DFT-PBEsol predicts that Hg2TeS (Fmmm) has a density of electronic states g(E) within roughly 0.2 eV on either side of the Fermi level of 0.499 states/eV per atom.
DFT-PBE predicts that Al4 Cu1 Mg1 O8 (F4̄3m) has a maximum spin magnetic moment on a single atom of 0.610 μB.
DFT-r2SCAN predicts that Heusler Ni₂MgIn has a density of electronic states g(E) within roughly 0.2 eV on either side of the Fermi level of 0.610 states/eV per atom and an average Fermi velocity of 5.687 10⁵ m/s.
DFT-r2SCAN predicts that TiGe3O8 (C2/m) has a shortest center-to-vertex distance in the O coordination polyhedron of 1.877 Å and a longest O bond length in the first coordination shell of 1.973 Å.
MACE-MPA-0 (machine-learned potential) predicts that O6 Sr2 Ti1 Zr1 (Amm2) has a volume per atom of 14 A^3/atom.
DFT-PBEsol gives O9 Pb3 Ti2 Zr1 (Pmm2) (biaxially strained by -1% in the (100) plane) a directionally averaged hole effective mass (harmonic mean) of 0.483 mₑ, a strain energy of 1.831 meV atom⁻¹ and a ⟨σ∥⟩ (tension positive) of -1.958 GPa.
DFT-PBEsol predicts that ordered Hf₀.₅Ti₀.₅O₂ (C2/m) (biaxially strained by +4.5% in the (001) plane) has an electron band mass of 2.73 mₑ.
MACE-MPA-0 (machine-learned potential) gives Co1 Te2 Zn1 (P3m1) (biaxially strained by +1.5% in the (112̄0) plane) a strain energy of 2.579 meV atom⁻¹ and a ⟨σ∥⟩ (tension positive) of 1.047 GPa.
DFT-PBEsol predicts that Pt3NiAl4 (R3) (-1% uniaxial strain along [1-100]) has a unit-cell edge length a of 6.761 Å, a c lattice constant of 8.340 Å, a density ρ of 11.27 g/cm³, a ⟨dNN⟩ of 2.507 Å, a shortest center-to-vertex distance in the Pt coordination polyhedron of 2.497 Å and a longest Pt bond length in the first coordination shell of 3.012 Å.
SevenNet-0 (machine-learned potential) predicts that Hf1 O6 Sr2 Ti1 (Pmm2) (remark: without LO-TO splitting) has a highest-frequency Γ mode without LO–TO splitting of 744 cm⁻¹.
AM05 predicts that Br3 Cu1 Li2 (P3̄m1) (remark: doubtful: it includes the strain energy of another functional's geometry) has an E_f of -1.0 eV atom⁻¹.
DFT-PBEsol predicts that Hf2 N4 Ti1 V1 (P4mm) (pressurized to 4 GPa) has a calculated band gap of 0.0 eV.
DFT-PBE predicts that Mg1 O6 Pt1 Sr3 (R3̄c) has an E_f of -2.3 eV atom⁻¹.
optB88-vdW predicts that a nanosheet of ordered PdSe₀.₅Te₀.₅ (constrained to the Ni₂SeTe lattice) has a density of electronic states g(E) within roughly 0.2 eV on either side of the Fermi level of 0.824 states/eV per atom.
DFT-PBEsol predicts that AlB2-type ZrB₂ (P6/mmm) has a volume per atom of 10 A^3/atom. In experiments on ZrB2 (P6/mmm), the volume is 10.18 Å³/atom (diffraction).
GFN1-xTB (tight binding) gives GeSi4C5 (R3m) (at 1 GPa) a density of electronic states g(E) within roughly 0.2 eV on either side of the Fermi level of 0.192 states/eV per atom.